Calculated properties

According to r2SCAN+rVV10, TaNb<sub>2</sub>C<sub>3</sub> (P-6m2, No. 187) (remark: doubtful: the average over energy may be far from the value at the Fermi level itself, and can even change the other way) has a DOS near E<sub>F</sub> (about ±0.4 eV) of 0.405 states/eV per atom.

According to DFT-PBE, Al3NP2 (P3m1) (+3% biaxial strain in the (0001) plane) has a softest optical mode frequency at q = 0 (negative if unstable) of 97.13 cm^-1.

At the DFT-PBEsol level, bct elemental tin (I4/mmm, No. 139) shows an atomic volume of 26.2 Å³/atom. In the lab, Sn (I4/mmm) shows a volume of 29.51 Å³/atom (diffraction).

At the DFT-PBEsol level, SnCdSe<sub>2</sub> (P4/mmm, No. 123) (-2.4% [001] uniaxial strain) (remark: doubtful) shows a mean magnitude of the group velocity on the Fermi surface of 6.896 10⁵ m/s.

At the DFT-PBE level, TiNbO<sub>4</sub> (I-4m2, No. 119) shows an atomic volume of 12.6 Å³/atom.

According to PET-MAD-S 1.6 (machine-learned potential), Cd3SeTe2 (P3m1) has an atomic volume of 33.1 Å³/atom.

At the GW (G₀W₀@PBE) level, cubic perovskite caesium cadmium fluoride (+2% [110] uniaxial strain) shows a calculated lowest direct bandgap of 7.309 eV.

At the DFT-r2SCAN level, Mg3Ag4In (R-3m) (+0.5% biaxial strain in the (0001) plane) shows a DOS near E<sub>F</sub> (about ±0.2 eV) of 0.241 states/eV per atom, an E(ε) − E(0) of 0.495 meV/atom and a mean in-plane stress σ<sub>∥</sub> (positive = tensile) of 0.854 GPa.

At the DFT-r2SCAN level, Ge2Sb2SeSTe3 (Cm) shows a minimum first-shell distance around S of 2.514 angstrom and a distance from S to its farthest first-shell neighbor of 2.564 angstrom.

According to SevenNet-l3i5 (machine-learned potential), TaBiV<sub>2</sub>O<sub>10</sub> (P4, No. 75) has an atomic volume of 14.6 Å³/atom.

According to DFT-PBEsol, CaPb<sub>3</sub>Se<sub>2</sub>S<sub>2</sub> (P4/mmm, No. 123) has an atomic volume of 26.4 Å³/atom.

At the MACE-MPA-0 (machine-learned potential) level, Hg<sub>2</sub>SeS (P-4m2, No. 115) shows a ΔH<sub>f</sub> of -0.17 eV atom⁻¹.

According to DFT-PBEsol, Cd<sub>2</sub>VO<sub>4</sub> (I4/mmm, No. 139) (remark: doubtful) has a density ρ of 6.905 g cm⁻³, a mean nearest-neighbor separation of 1.981 angstrom, a lattice parameter along the a axis of 3.679 angstrom, a c lattice constant of 12.07 angstrom and a mean V-site bond distance (CN = 6) of 1.885 angstrom.

According to DFT-PBEsol, HfTi3N2 (Pmn21) (+2.4% biaxial strain in the (001) plane, other dimensions held) has a DOS near E<sub>F</sub> (about ±0.4 eV) of 0.540 states/eV per atom, an E(ε) − E(0) of 21.20 meV/atom and a mean in-plane stress σ<sub>∥</sub> (positive = tensile) of 10.68 GPa.

At the DFT (LDA) level, Ge<sub>3</sub>Si (P6<sub>3</sub>mc, No. 186) shows a lattice parameter along the a axis of 3.931 angstrom, a c lattice constant of 12.88 angstrom, a density ρ of 4.738 g cm⁻³ and a mean nearest-neighbor separation of 2.394 angstrom.

At the DFT-PBEsol level, Rb2CuAsCl6 (P-3m1) shows a density ρ of 3.416 g cm⁻³, a mean nearest-neighbor separation of 2.700 angstrom, a lattice parameter along the a axis of 7.037 angstrom, a c lattice constant of 5.918 angstrom and a mean As-site bond distance (CN = 6) of 2.493 angstrom.